{"formula": "ordered Ga0.75Al0.25N", "sg": "P-43m, no. 215", "xc": "GW (G0W0 from PBE)", "theoretical smallest direct gap [eV]": 3.657, "experiment": "Ga0.75Al0.25N (alloy, P63mc): band gap = 3.95 eV (film, 106 nm, 300 K, spectroscopic ellipsometry)"}
{"formula": "TaSiC2", "sg": "P3m1", "case": "P3m1 order with 12% unlike pairs", "xc": "PBE", "volume [Å³ per atom]": 12.4}
{"formula": "ordered HgS0.4Se0.6", "sg": "I-4m2, no. 119", "xc": "PBE", "remark": "without LO-TO splitting", "highest zone-center phonon [cm⁻¹]": 226}
{"formula": "ordered Ta0.25Nb0.75S2", "sg": "P2/m, no. 10", "xc": "PBE+D3(BJ)", "formation energy [eV per atom]": -1.13}
{"formula": "TiSiO4", "sg": "F-43m", "xc": "WC", "Poisson's ratio (Hill average)": 0.398, "longitudinal speed of sound in a polycrystal [km/s]": 8.966, "transverse speed of sound in a polycrystal [km/s]": 3.697, "elastic Debye temperature [K]": 453.2}
{"formula": "CuCdZn2O4", "sg": "Amm2, no. 38", "xc": "PBE", "density of states within about 0.2 eV of the Fermi level [states/eV per atom]": 0.454, "spin polarisation near the Fermi level [%]": -63.15, "largest spin moment on one atom [μB]": 0.512}
{"formula": "NbReTe4", "sg": "P-6m2, no. 187", "xc": "MS2", "density of states within about 0.2 eV of the Fermi level [states/eV per atom]": 0.799}
{"formula": "MgHgS2", "sg": "R3m", "case": "-3.6% biaxial strain in the (0001) plane, other dimensions held", "xc": "PBEsol", "mean distance to the nearest neighbour [Å]": 2.413, "shortest distance from S to its first shell of neighbours [Å]": 2.391, "longest distance from S to its first shell of neighbours [Å]": 2.487}